Calculated properties

K2NaAlO3(111) slab in Cmme | r²SCAN | surface formation energy 0.71 J/m2
CoInGe(101) slab in Pnma | r²SCAN | electron work function 4.17 eV
α-BaAlF5, start: HSE06 | G0W0 from HSE06 | smallest direct quasiparticle gap from G0W0 on top of HSE06 12.95 eV | G0W0 offset of the lowest direct gap above the band gap (HSE06 starting point) 0.00 eV
PrFeCo4 in P-6m2 | r²SCAN | density ρ 8.15 g/cm^3 | energy relative to competing phases 75 meV/atom | total DOS at the Fermi energy 0.67 per eV per atom
Sr2Cu2O5 in Pna21 | r2SCAN+U+rVV10 | V/N 14.4 Å^3/atom
ZnAl4As4Se in R3m | r²SCAN | shear modulus 42 GPa | Young's modulus 105.1 GPa
Pr5Ru2O12 in C2/m | HSE (remark: 4f levels left out) | calculated bandgap energy 1.99 eV
BaSrMgWO6 in P4/nmm | r²SCAN | total magnetic moment per atom 0.00 μB per atom
AlCrF6 in Fm-3m | r2SCAN+DMFT at 600 K | mean long-time local moment on chromium in dynamical mean-field theory 2.93 μB
L12 Mn3Ge in Pm-3m | r²SCAN (remark: the magnetic order is undecided) | maximum local magnetic moment 3.52 μB | magnetization 0.00 T | modulus of the electron spin polarization P(EF) 0.00 % | energy gain of the FM state over the most stable alternative spin configuration -117 meV per magnetic atom [lab value: ordered moment = 0.87 μB (powder, for Mn, saturation magnetisation per Mn); Mn3Ge (D0_22, I4/mmm): saturation magnetisation = 0.09 T (298 K)]
Na4TiO4 in P-1 | an optimally tuned hybrid (PBE-based) | calculated optimally tuned hybrid-functional separation between the lowest direct gap and the fundamental gap 0.06 eV | optimally tuned αSR 27.5 % | quadratic spread of the Wannier function used to tune the functional 1.05 Å²
Ti2Ni3Zn(10-12) slab in P-3m1 | r²SCAN | surface formation energy 2.10 J/m2
tetragonal SrMoO4 | r²SCAN | bulk modulus K 73 GPa [lab value: bulk modulus = 73 GPa (from elastic constants compiled in Landolt-Börnstein)]
monoclinic Ga2S3(201) slab in Cc | r²SCAN | surface formation energy 0.43 J/m2
Ir4ZnAl3(010) slab in Pmmm | r²SCAN | surface formation energy 2.31 J/m2
Ba2GeSe in Cmcm | r2SCAN+rVV10 | density ρ 5.07 g/cm^3 | energy relative to competing phases 39 meV/atom | cohesive energy 4.33 eV per atom | total DOS at the Fermi energy 0.21 per eV per atom